Computed values

1. Pb3CdSe4 in C2/m: LDA E_f -0.49 eV per atom
2. SrZn₃Al in I4mm: LDA (remark: doubtful: it includes the strain energy of another functional's geometry) E_f -0.21 eV per atom
3. MnMo4 in R-3m: HSE06 (remark: not the ground state; doubtful) E_f 0.17 eV per atom
4. Ca₂NI in P6₃/mmc: HSE06 calculated bandgap 3.51 eV
5. AlGa₃N₂AsSb in Pmm2: PBEsol cell volume per atom 17.1 Å³ per atom
6. Na₂CdSnSe₄ in I4̄: PBEsol stiffness matrix element C33 20.08 GPa, stiffness matrix element C44 11.60 GPa, highest Γ-point phonon frequency of the simulation cell 232.1 cm^-1, ν_VRH 0.379, longitudinal sound speed in the polycrystalline material 2.761 km s⁻¹, transverse wave speed c_T in a polycrystalline solid 1.218 km s⁻¹
7. HgSe in R3m: r2SCAN cell volume per atom 29.6 Å³ per atom; vs observed: HgSe (F-43m): volume 27.98 Å³/atom (diffraction)
8. chalcopyrite CuBS₂, +2.25% (100) biaxial strain: PBEsol (remark: without LO-TO splitting) ω_max(Γ) 639 cm^-1
9. NbV2 in Fd-3m: PBEsol ν_VRH 0.431, longitudinal sound speed in the polycrystalline material 5.696 km s⁻¹, transverse wave speed c_T in a polycrystalline solid 1.981 km s⁻¹, Debye temperature from elastic constants 273.5 K
10. CsPbTlCl₆ in P312, -1% (112̄0) biaxial strain: MACE-MPA-0 (machine-learned potential) cell volume per atom 40.8 Å³ per atom
11. MgBeSbH in P3m1: PBEsol+D3(BJ) electronic density of states near the Fermi level (within about 0.2 eV) 0.131 states/eV per atom
12. chalcopyrite AgTlSe2 in I-42d, -2.25% biaxial strain in the (100) plane, other dimensions held: r2SCAN average nearest-neighbor distance ⟨d_NN⟩ 2.613 Å, minimum first-shell distance around Se 2.595 Å, maximum first-shell bond length around selenium 2.661 Å
13. tetradymite-type Bi2Te2Se in R-3m: HSE06+D3(BJ) (remark: without LO-TO splitting) ω_max(Γ) 162 cm^-1; vs observed: highest zone-centre phonon 154.7 cm⁻¹ (4 K, Raman scattering)
14. O1-NiO2 in P-3m1, +0.75% uniaxial strain along [1-100]: PET-MAD-S 1.6+D3(BJ) (machine-learned potential) E_strain 0.588 meV per atom, σ (uniaxial, tension positive) 2.446 GPa
15. K₂NaBi in P6₃/mmc: r²SCANh calculated bandgap 0.68 eV
16. IrSiGe in Pmn2₁: HSE06 E_f -0.42 eV per atom